Calculated properties

ordered Cd<sub>0.25</sub>Hg<sub>0.25</sub>Zn<sub>0.5</sub>Te [No. 8] (under uniaxial strain of +1% in the [100] direction) was studied in Stillinger-Weber (force field), where its frequency of the lowest Γ-point optical mode (negative values denote imaginary frequencies) equals 47.47 cm⁻¹.

MgLa<sub>2</sub>TiO<sub>6</sub> [No. 148] was studied in HSE06+BSE (remark: doubtful), where its binding energy of the lowest zero-momentum exciton equals 0.714 eV, its lowest bright exciton energy equals 4.360 eV and its index of refraction n at a wavelength of 589 nm accounting for electron-hole attraction equals 2.282.

Within DFT (r2SCAN), PtPbF<sub>6</sub> [No. 148] (constrained to the PdPbF<sub>6</sub> lattice) is found to have a static dielectric constant κ of 9.

Within PET-OMAD-S (machine-learned potential), CaSc<sub>2</sub>Se<sub>4</sub> [No. 97] (remark: without LO-TO splitting) is found to have a highest phonon wavenumber at q = 0 (without LO–TO splitting) of 312 cm⁻¹.

La2Sc2Ge2N [I4/mmm] was studied in DFT (PBEsol), where its electrical resistivity at 300 K equals 107 micro-ohm cm.

CaAl<sub>2</sub>As<sub>2</sub> [No. 166] was studied in DFT-LDA (remark: doubtful: the gap is so narrow that the bands may be crossed or inverted), where its computed electronic band gap equals 0.0 eV.

LaAlSeS [Pm] was studied in TASK, where its hole effective mass (harmonic mean over directions) equals 0.342 m₀.

Mg<sub>3</sub>Ti<sub>4</sub>Al [No. 123] (constrained to the Mg<sub>3</sub>Sc<sub>4</sub>Al lattice) was studied in rSCAN, where its magnetization M equals 0.6 μ_B/atom.

HgAl<sub>2</sub>Se<sub>2</sub> [No. 12] was studied in DFT (PBEsol) (remark: doubtful), where its mean clamped-ion dielectric constant equals 7.487 and its zero-frequency electronic refractive index (directional average) equals 2.736.

CdSn3Se4 [P4/mmm] (+3% shear strain between [100] and [001]) was studied in DFT (r2SCAN), where its frequency of the lowest Γ-point optical mode (negative values denote imaginary frequencies) equals -41.73 cm⁻¹.

AgAu<sub>2</sub>TeSe<sub>3</sub>I [No. 8] (+3% strain along [001], no Poisson relaxation) was studied in DFT (PBEsol), where its strain energy equals 2.196 meV atom⁻¹ and its uniaxial stress (+ tensile, − compressive) equals 0.868 GPa.

BaZnO2 [P3121] was studied in hybrid DFT (HSE06), where its atomic volume equals 17 A^3/atom. Measurements on it find a volume of 17.00 Å³/atom (diffraction).